Calculated properties

Within r2SCAN, a (010) slab of Ba₃Pt₇Au₈ (Cmmm, no. 65) is found to have a surface energy per unit area of 1.07 J m-2.
Within r2SCAN, Cu2Cd4ZnInS8 (P-42m) is found to have a modulus of rigidity (G) of 19 GPa and a Young's modulus of 53 GPa.
Within HSE06, Cd4Ta3SbO14 (R-3m) is found to have a computed minimum direct energy gap of 4.03 eV, a computed electronic band gap E_g with SOC included of 3.61 eV, a calculated density of 7.97 g/cm³ and an energy above the convex hull of competing phases of -4 meV/atom.
Au2HfIn (Fm-3m) was studied in r2SCAN, where its modulus of rigidity (G) equals 27 GPa and its Young's modulus equals 77 GPa.
Within HSE06, cubic ZnIn₂S₄ is found to have a computed minimum direct energy gap of 2.56 eV. When ZnIn2S4 (hexagonal, P63mc) is measured, the band gap is 2.4 eV (powder, UV-vis diffuse reflectance).
TlSc₃S₅ (P2₁/m, no. 11) was studied in HSE06, where its computed minimum direct energy gap equals 2.16 eV and its computed electronic band gap E_g with SOC included equals 2.10 eV.
Within r²SCAN+rVV10, a (0001) slab of CsNb₂AsS₂ (P6̄m2, no. 187) is found to have a workfunction of 2.01 eV.
Within r2SCAN, Zr₅Pb₂B₈ (P3m1, no. 156) is found to have a bulk elastic modulus of 166 GPa.
Rb2Cu3O4 (I4/mmm) was studied in r²SCAN+U+rVV10, where its ΔH_f equals -1.01 eV per atom.
Within r2SCAN, Hf3S (Cmcm) is found to have a ΔH_f of -0.78 eV per atom.
Within r2SCAN, a (010) slab of NiSbO₄ (Cmmm, no. 65) is found to have a workfunction of 7.31 eV.
Within the study of adsorption in HSE06 (starting from r²SCAN's structures), a (110) slab of MgCoFeO₄ (Imma, no. 74) is found to have an adsorption energy E_ads of CO calculated with the HSE06 hybrid functional of -1.09 eV, an adsorption energy E_ads of H₂O calculated with the HSE06 hybrid functional of -0.85 eV and an adsorption energy of CO relative to that of H₂O at the HSE06 level of -0.24 eV.
Within r2SCAN, Fe₇Ni₁₆B₆ (I4/mmm, no. 139) is found to have a volume per atom of 9.8 A^3/atom.
Within r²SCAN+rVV10, the (201) surface of RaSn2Se5 (Pbam) (remark: perhaps lowered by a distortion) is found to have a surface energy per unit area of 0.36 J m-2.
Within r2SCAN, Er₃Au₃Sb₄ (I4̄3d, no. 220) is found to have a bulk elastic modulus of 90 GPa.
ZnBeS₂ (I4̄2d, no. 122) was studied in HSE06 with spin-orbit coupling where it matters, at 300 K, where its HSE06 hole DOS mass equals 1.20 m_e.
Within r²SCAN+rVV10, a (100) slab of Ag₃TaTe₄ (P4̄3m, no. 215) is found to have an ionization energy of 4.45 eV.
wurtz-stannite Ag₂CdGeS₄ was studied in r2SCAN, where its modulus of rigidity (G) equals 16 GPa and its Young's modulus equals 43 GPa.
Cr₉Si₂O₁₅(CH₃)₂(BO₃) (P3, no. 143) was studied in r²SCAN+U+rVV10, where its bulk elastic modulus equals 33 GPa.
Within r2SCAN, Sr₁₀(O₂)(PO₄)₆ (P6̄, no. 174) is found to have a total magnetic moment per atom of 0.00 Bohr magnetons per atom.
K₂Sc₁₂Ge₃PS₁₁ (P1, no. 1) was studied in r2SCAN, where its volume per atom equals 21.4 A^3/atom.
Within r²SCAN+D4, a (010) slab of Li₂BiAsS₄ (P2₁, no. 4) is found to have a surface energy per unit area of 0.34 J m-2.
Within r²SCAN+U, Gd₇Cu₁₆HfO₃₂ (P1, no. 1) is found to have a calculated density of 7.56 g/cm³ and an energy above the convex hull of competing phases of 12 meV/atom.
Within r²SCAN+rVV10, the (001) surface of Sc20O19 (I4/m) is found to have a surface energy per unit area of 1.34 J m-2.
Within r²SCAN with independent particles and HSE06's gap, at 589 nm, K7La5H2O10 (C2/m) (gap: HSE06, wavelength: 589, thickness: 500) is found to have a refractive index at 589 nm (for photon energies below the direct gap) of 1.84 and a birefringence Δn at 589 nm for a photon energy below the direct gap of 0.084.
Within r2SCAN, a (101̄7) slab of Ti₂Mo₄CoAl (R3̄m, no. 166) is found to have a surface energy per unit area of 2.60 J m-2.
Within r²SCAN+rVV10, Mg2VN3 (Cmc21) is found to have a volume per atom of 11.9 A^3/atom.
TiAlGe (Cmcm, no. 63) was studied in r2SCAN, where its bulk elastic modulus equals 118 GPa.
Within HSE06, Cs₂GaAlTe₄ (I4̄2m, no. 121) is found to have a computed band gap of 2.09 eV.
InGa₃S₅ (R32, no. 155) was studied in r²SCAN+rVV10, where its calculated density equals 3.84 g/cm³, its energy above the convex hull of competing phases equals 75 meV/atom and its energy of cohesion equals 3.73 eV per atom.
BaCu₉Ge₄ (I4/mcm, no. 140) was studied in r2SCAN, where its volume per atom equals 14.7 A^3/atom. When BaCu9Ge4 (I4/mcm) is measured, the volume is 14.91 Å³/atom (diffraction).
Pd₆Ge₂Bi (P6̄2m, no. 189) was studied in r²SCAN+rVV10, where its volume per atom equals 16.0 A^3/atom.